Computed values

tetragonal RhCoFe2N (P4/mmm)
functional: r2SCAN meta-GGA
density: 8.59 g/cm³
energy above competing phases: 76 meV/atom
cohesive energy: 4.97 eV/atom
states at Fermi level: 0.54 per eV per atom

RbSiF5 (R32)
functional: HSE06 hybrid DFT
calculated least direct gap: 8.89 eV

orthorhombic NiLi2O3 (Immm)
functional: r2SCAN meta-GGA
remark: the magnetic order is undecided
largest atomic moment: 0.33 μB
magnetisation: 0.00 T
size of the spin polarisation at Fermi level: 0.0 %
lead of parallel spins over the best other order: -1 meV per magnetic atom

hexagonal SnIr6Mo (P-6m2)
functional: DFT (PBE)
density: 18.65 g/cm³
cohesive energy: 6.79 eV/atom
states at Fermi level: 0.70 per eV per atom

GdZnTl (P63/mmc)
functional: r2SCAN meta-GGA
density: 10.18 g/cm³
energy above competing phases: 5 meV/atom
cohesive energy: 2.91 eV/atom
states at Fermi level: 0.43 per eV per atom

tetragonal PdLiF4 (I41md)
functional: r2SCAN meta-GGA
density: 4.44 g/cm³
energy above competing phases: 22 meV/atom
cohesive energy: 3.58 eV/atom

trigonal CrInF3 (P3121)
functional: r²SCAN+rVV10
density: 4.99 g/cm³
energy above competing phases: 187 meV/atom
cohesive energy: 4.13 eV/atom

cubic manganese hexafluorozirconate
functional: r2SCAN meta-GGA
calculated band gap: 3.75 eV

monoclinic BaAgF6 (C2/m)
functional: r2SCAN meta-GGA
formation energy: -2.25 eV/atom

hexagonal LuKTe2 (P63/mmc)
functional: HSE06 hybrid DFT
net magnetic moment: 0.00 μB/atom

monoclinic Au5Mn2 (C2/m)
functional: DFT (PBE)
largest atomic moment: 4.02 μB
magnetisation: 0.00 T
size of the spin polarisation at Fermi level: 0.0 %
lead of parallel spins over the best other order: -33 meV per magnetic atom

monoclinic Cr2KO4 (P21/m)
functional: r²SCAN+U
volume: 13.3 Å³/atom

orthorhombic lithium cobalt phosphate (Cmcm)
functional: DFT (PBE)
formation energy: -1.84 eV/atom

tetragonal Sr4As2O (I4/mmm)
functional: r²SCAN+rVV10
formation energy: -1.88 eV/atom

Co2Cr3O8 (R-3m)
functional: r2SCAN meta-GGA
density: 4.95 g/cm³
energy above competing phases: 85 meV/atom
cohesive energy: 5.15 eV/atom
states at Fermi level: 0.40 per eV per atom

NbNiB (Cmcm), (150) surface, no spin
functional: r2SCAN meta-GGA
work function: 4.49 eV

tetragonal U2Ni2Mg4O11 (P4/mmm)
functional: r²SCAN+U
largest atomic moment: 1.67 μB
magnetisation: 0.00 T
lead of parallel spins over the best other order: -42 meV per magnetic atom

trigonal FeMg2EuH8 (P-3m1)
functional: r2SCAN meta-GGA
calculated band gap: 0.00 eV

tetragonal Hg2Ag2BaO4 (P4/nbm)
functional: r²SCAN+rVV10
volume: 18.0 Å³/atom
observed: volume = 18.11 Å³/atom (diffraction)

half-Heusler SnPdZr
functional: DFT (PBE)
formation energy: -0.79 eV/atom

KGaSn2Se6 (P1)
functional: DD-r²SCANH with spin-orbit coupling
excess of the least direct gap over the band gap by DD-r2SCANH: 0.02 eV

Sr2NCl (R-3m)
functional: r²SCAN+rVV10
density: 4.11 g/cm³
energy above competing phases: -100 meV/atom
cohesive energy: 4.25 eV/atom

RbCrCl3 (C2/c)
functional: r²SCAN+rVV10
volume: 25.7 Å³/atom

triclinic Na3P2S6Cl (P1)
functional: HSE06 hybrid DFT
calculated least direct gap: 3.56 eV

tetragonal Rh2BaSb2 (I4/mmm), spin-restricted
functional: r2SCAN meta-GGA
volume: 25.0 Å³/atom

orthorhombic Ni11Mg (Cmmm)
functional: r2SCAN meta-GGA
net magnetic moment: 0.61 μB/atom

orthorhombic CrMnNaO4 (Imma), transition: Curie
functional: r²SCAN+U fit to orders, Monte Carlo
Curie temperature by the fit to orders: 99 K

orthorhombic Cu4Lu3Si4 (Immm)
functional: r2SCAN meta-GGA
calculated band gap: 0.00 eV

monoclinic HgSe6Br2 (C2/m)
functional: r²SCAN+rVV10
density: 5.58 g/cm³
energy above competing phases: 24 meV/atom
cohesive energy: 2.37 eV/atom

CsCl-type RbI (Pm-3m)
functional: r²SCAN+rVV10
density: 4.23 g/cm³
energy above competing phases: -281 meV/atom
cohesive energy: 2.85 eV/atom
observed: RbI (Fm-3m): cohesive energy = 515 kJ/mol, or 2.67 eV per atom (heats of formation); RbI (cubic, Fm-3m): density = 3.55 g/cm³ (298 K)

α-lead tetrafluorostannate (P4/nmm)
functional: r²SCAN+rVV10
density: 7.12 g/cm³
energy above competing phases: -12 meV/atom
cohesive energy: 4.21 eV/atom
observed: density = 6.57 g/cm³ (tetragonal, X-ray density)

Li2Mg(CO3)2 (R-3)
functional: r2SCAN meta-GGA
net magnetic moment: 0.00 μB/atom